Calculated properties

Compound & Space group & System & Theory & Remark & Result & lab value \\
\hline
Sc4S3 & Cmmm & Se substituting for S (site 1 of 2), 1 in 12 & HSE & - & density of states within about 0.4 eV of the Fermi energy 0.432 states/eV per atom & - \\
SnGe13C2 & Cm & neutral Ge vacancy (site 13 of 13), 48-atom cell & HSE & doubtful: a label or description may not fit the structure that was computed & density of states within about 0.4 eV of the Fermi energy 0.142 states/eV per atom & - \\
rhombohedral Mg2 Rh1 Sr1 & No. 160 & (11-20) slab, 4.6 Å thick & HSE & doubtful: it includes the strain energy of another functional's geometry & surface formation energy 0.56 J m-2 & - \\
rock-salt ScN & No. 225 & Mo substituting for Sc, 1 of 16 replaced & PET-MAD-S 1.6 (machine-learned potential) & - & substitutional energy 3.79 eV & - \\
monoclinic O11 S1 Ta4 Zn2 & No. 6 & - & HSE & - & a 4.815 Å; b 9.521 Å; length of lattice vector c 4.815 Å & - \\
tetragonal Al2 Nb1 Ta2 & No. 127 & (101) slab, 12.4 Å thick & r²SCAN & - & surface formation energy 2.61 J m-2 & - \\
monoclinic Bi1 Pd4 Sb1 Sr2 & No. 15 & - & BEEF-vdW & - & density of states within about 0.4 eV of the Fermi energy 0.446 states/eV per atom & - \\
orthorhombic Al4 Ba1 S4 Se4 Sr1 & No. 21 & - & PET-OMAD-S+D3(BJ) (machine-learned potential) & - & bulk modulus B0 39 GPa & - \\
Co7B3 & P63mc & - & r²SCAN+rVV10 & - & density of states within about 0.4 eV of the Fermi energy 0.653 states/eV per atom; spin polarisation near the Fermi level -56.19 %; maximum local spin moment 1.600 Bohr magnetons & - \\
orthorhombic Mo14 Ta1 Zr1 & No. 65 & neutral vacant Mo site (site 4 of 6), 32-atom supercell, referenced to the pure elements & GGA-PBEsol & - & formation energy E_f 3.30 eV & - \\
SnO2 & Pnma & - & GGA-PBEsol & - & volume 13.7 Å³ per atom & SnO2 (P42/mnm): volume = 11.92 Å³/atom (diffraction) \\
V5W11 & P4/mmm & neutral W vacancy (site 1 of 4), 32-atom cell, W-rich & HSE & doubtful: it includes the strain energy of another functional's geometry & formation energy E_f 4.89 eV & - \\
InGeO3 & P-31m & - & r²SCAN-L & - & conduction-band effective mass 0.25 m₀ & - \\
rhombohedral Mg5 Ni3 O8 & No. 166 & - & LAK & - & theoretical largest energy gap near the Fermi level 3.039 eV; theoretical HOMO-LUMO gap 3.039 eV & - \\
rhombohedral Au1 Ca4 Pd2 & No. 166 & - & HSE & - & density of states within about 0.2 eV of the Fermi energy 0.367 states/eV per atom & - \\
trigonal Au1 Bi1 Pd1 Sn1 & No. 156 & neutral Au on the Pd site, 36-atom supercell, referenced to the pure elements & MACE-MPA-0 (machine-learned potential) & - & formation energy E_f 0.64 eV & - \\
monoclinic Be1 Hg4 Mg1 S6 & No. 8 & - & DFT-LDA & - & volume 21.9 Å³ per atom & - \\
trigonal Ge1 Si4 Sn1 & No. 164 & - & r²SCAN & - & a 3.996 Å; length of lattice vector c 19.73 Å & - \\
gillardite (H6Cu3NiO6Cl2) & - & neutral Ni self-interstitial, 36-atom supercell, referenced to the pure elements & r²SCAN & doubtful & formation energy E_f 0.79 eV & - \\
hexagonal Mg1 Ni1 P1 & No. 194 & As substituting for P, 1 of 8 replaced & r²SCAN & - & substitutional energy 0.57 eV & - \\
cubic Cu1 Ni4 Zr1 & No. 216 & neutral vacant Cu site, 24-atom supercell, referenced to the pure elements & SevenNet-0 (machine-learned potential) & - & formation energy E_f 1.20 eV & - \\
MgCu9Sn2 & R-3m & Zn substituting for Cu (site 1 of 3), 11.1% Zn & r²SCAN & doubtful: the k-mesh, or the interpolation on it, may be too coarse & a 4.987 Å; length of lattice vector c 24.32 Å; average distance from the dopant site to its 6 nearest neighbors 2.510 Å & - \\
tetragonal Co1 Cu1 Ti1 & No. 129 & Pd substituting for Cu, 1 of 8 replaced & r²SCAN & doubtful: it includes the strain energy of another functional's geometry & substitutional energy -1.16 eV & - \\
tetragonal C1 In2 Ti4 & No. 141 & (001) slab, 12.7 Å thick & r²SCAN & - & surface formation energy 1.17 J m-2 & - \\
monoclinic Bi1 Br1 Mn1 S2 & No. 12 & (100) slab, 18.7 Å thick & HISS & not the ground state & theoretical E_gap 1.66 eV & - \\
orthorhombic Ba1 Ca1 Si1 & No. 62 & (100) slab, 4.2 Å thick & r²SCAN+rVV10 & - & conduction band minimum below the vacuum level 1.87 eV & - \\
MgTl2SiSe4 & I-42m & (100) surface, 4.0 Å film & GGA-PBEsol & - & surface formation energy 0.24 J m-2 & - \\
trigonal Ba3 In1 O9 Sb2 & No. 164 & neutral vacant Ba site (site 1 of 2), periodic cell with 45 atoms & r²SCAN & - & density of states within about 0.4 eV of the Fermi energy 0.033 states/eV per atom & - \\
monoclinic C2 Ga1 O2 Sc1 Y2 & No. 10 & - & r²SCAN & - & conduction-band effective mass 0.40 m₀ & - \\
orthorhombic Se2 Te1 Y2 & No. 71 & P substituting for Te, 1 of 7 replaced & revM11 & - & theoretical HOMO-LUMO gap 6.139 eV; M_tot per cell 1 Bohr magnetons; maximum local spin moment 0.364 Bohr magnetons & - \\
orthorhombic Hg2 Mg1 S1 Te3 Zn1 & No. 38 & - & PBEsol+D3 & - & ΔE_mix vs. Amm2 MgZn3STe3 and Amm2 MgHg3STe3 13.04 meV per atom & - \\
monoclinic La1 Se2 & No. 12 & Sb substituting for Se (4-fold site), 1 of 20 replaced & HSE & - & theoretical largest energy gap near the Fermi level 0.798 eV; theoretical HOMO-LUMO gap 0.000 eV & La1 Se2 (P21/c): band gap = 1.06 eV (film, optical transmission) \\